DFT results

HISS run on Ca2Au3Si in R-3m, #166 (remark: without LO-TO splitting) finished: highest-frequency Γ mode without LO–TO splitting = 225 cm^-1
AM05 run on BaFe2C2 in I4/mmm, #139 (remark: without LO-TO splitting) finished: highest-frequency Γ mode without LO–TO splitting = 625 cm^-1
DFT-PBEsol run on Ag2ZnSnTe4 in I-42m (remark: without LO-TO splitting) finished: highest-frequency Γ mode without LO–TO splitting = 186 cm^-1
DFT-r2SCAN run on Al2O3 (aluminum oxide) in Cmc21, #36, +3% biaxial strain parallel to (001) (remark: without LO-TO splitting) finished: highest-frequency Γ mode without LO–TO splitting = 1010 cm^-1 [experiment: unstrained Al2O3 (corundum, R-3c): highest zone-centre phonon = 751 cm⁻¹ (ceramic, Raman backscattering)]
DFT-r2SCAN run on L12 Ni3Sn in Pm-3m (remark: without LO-TO splitting) finished: highest-frequency Γ mode without LO–TO splitting = 261 cm^-1
PET-OMAD-S (machine-learned potential) run on Sn6Si3Ge in R3m, #160 (remark: without LO-TO splitting) finished: highest-frequency Γ mode without LO–TO splitting = 351 cm^-1
DFT-PBEsol run on Sc2TiC2 in C2/c, #15 (remark: without LO-TO splitting) finished: highest-frequency Γ mode without LO–TO splitting = 635 cm^-1
MACE-MPA-0 (machine-learned potential) run on CuIn in P63/mmc, #194, ε_[1-100] = -3%, uniaxial (remark: without LO-TO splitting) finished: highest-frequency Γ mode without LO–TO splitting = 202 cm^-1
MACE-MPA-0 (machine-learned potential) run on ZrTe2 (zirconium ditelluride) in Fd-3m, #227 (remark: without LO-TO splitting) finished: highest-frequency Γ mode without LO–TO splitting = 191 cm^-1
DFT-r2SCAN run on GaAl2N3 in Imm2 (remark: without LO-TO splitting) finished: highest-frequency Γ mode without LO–TO splitting = 729 cm^-1
DFT-r2SCAN run on BaCu2TiTe3Se in P1, #1 (remark: without LO-TO splitting) finished: highest-frequency Γ mode without LO–TO splitting = 307 cm^-1
DFT-PBEsol run on V2Cu in Fmmm, #69 (remark: without LO-TO splitting) finished: highest-frequency Γ mode without LO–TO splitting = 301 cm^-1
DFT-HSE06 run on Ba2RuInO6 in Fm-3m, #225, +1% biaxial strain parallel to (111) (remark: not the ground state; without LO-TO splitting) finished: highest-frequency Γ mode without LO–TO splitting = 770 cm^-1
DFT-PBEsol run on Ti2MoAl2 in C2/m, #12 (remark: without LO-TO splitting) finished: highest-frequency Γ mode without LO–TO splitting = 369 cm^-1
DFT-PBEsol run on Fr4ZnAs2 in R-3m, on the lattice of Fr4ZnP2 (remark: without LO-TO splitting) finished: highest-frequency Γ mode without LO–TO splitting = 334 cm^-1
DFT-r2SCAN run on GaB2N2P in I-4m2, #119, 6 GPa (remark: without LO-TO splitting) finished: highest-frequency Γ mode without LO–TO splitting = 965 cm^-1